First-principles data

With optB88-vdW, we obtain for C10H10Cl4N2Pt in C2/m a computed band gap of 0.69 eV.

With TM, we obtain for Ni2CaAs2 in P4/nmm ((001) in-plane biaxial strain of -4.5%) a computed band gap of 0.00 eV. Experimentally, unstrained Ni2CaAs2 (I4/mmm) has a band gap of 0 eV (a metal, no gap).

With r2SCAN+D4, we obtain for CS2 in Cmce (at 0.5 GPa) a computed band gap of 2.93 eV.

With DFT-HSE06, we obtain for B1 aluminum nitride (+1.5% uniaxial deformation along [001], cell otherwise fixed) a computed band gap of 5.80 eV. When unstrained AlN (phase not stated) is measured, the band gap is 6.2 eV (298 K, second group's measurement, ±0.1 eV, optical absorption).

Calculations on Y2C3N6 in C2/m ((001) in-plane biaxial strain of -1.2%) with DFT-HSE06 yield a computed band gap of 3.53 eV.

With HSE12, we obtain for Y6FeBi2 in P-62m a computed band gap of 0.00 eV.

With mBEEF, we obtain for Al4Cu2Ag in R-3m (lattice fixed to that of AgCu2Sn4) a computed band gap of 0.00 eV.

With DFT-PBEsol, we obtain for SnGe4Si7 in P3m1 ((0001) in-plane biaxial strain of +3%) a computed band gap of 0.00 eV.

Calculations on Li3NiO2 in P42/mnm with DFT-PBEsol yield a computed band gap of 0.00 eV.

Calculations on α-tin selenide with OFR2 yield a computed band gap of 0.76 eV. Experiment gives it a band gap of 0.91 eV (300 K, optical absorption edge).

Calculations on C4H5PO4S in P-1 with GW (G₀W₀@r2SCAN) yield a computed band gap of 5.11 eV.

With rVV10, we obtain for Si2H7NS in Cc (+0.75% biaxial strain in the (001) plane) a computed band gap of 2.80 eV.

Calculations on Mo7W5 in P2/m ((001) in-plane biaxial strain of -2%) with MS2 yield a computed band gap of 0.00 eV.

Calculations on Al2AgNiRu2 in P4mm (5 GPa) with DFT-r2SCAN yield a computed band gap of 0.00 eV.

Calculations on AlB2N3 in P-3m1 with DFT-HSE06 yield a computed band gap of 1.39 eV.

Calculations on CuPd3Mg4 in Fmmm with DFT-HSE06 yield a computed band gap of 0.00 eV.

Calculations on PbIrBa in P4/nmm (6 GPa) with optB86b-vdW yield a computed band gap of 0.00 eV.

Calculations on PbCu2SrSb2 in P-3m1 with DFT (LDA) yield a computed band gap of 0.00 eV.

Calculations on W2S3Se in R3m with HSE06+D3(BJ) yield a computed band gap of 0.78 eV.

With r2SCAN+rVV10+SOC, we obtain for Zn4AuBa5 in P4/mmm (ε_[100] = -1.5%, uniaxial) a computed band gap of 0.00 eV.

Calculations on Ca2Ga2O5 in Ima2 (+1.2% uniaxial strain along [010]) with DFT-HSE06 yield a computed band gap of 3.88 eV.

With DFT-PBEsol, we obtain for Pt6MnFe5 in Immm (remark: not the ground state) a computed band gap of 0.00 eV.

With DFT-PBEsol, we obtain for Zn2Pd in C2/m a computed band gap of 0.00 eV.

With evGW0@r2SCAN, we obtain for ZrHfPb2O6 in P4/mmm a computed band gap of 2.40 eV.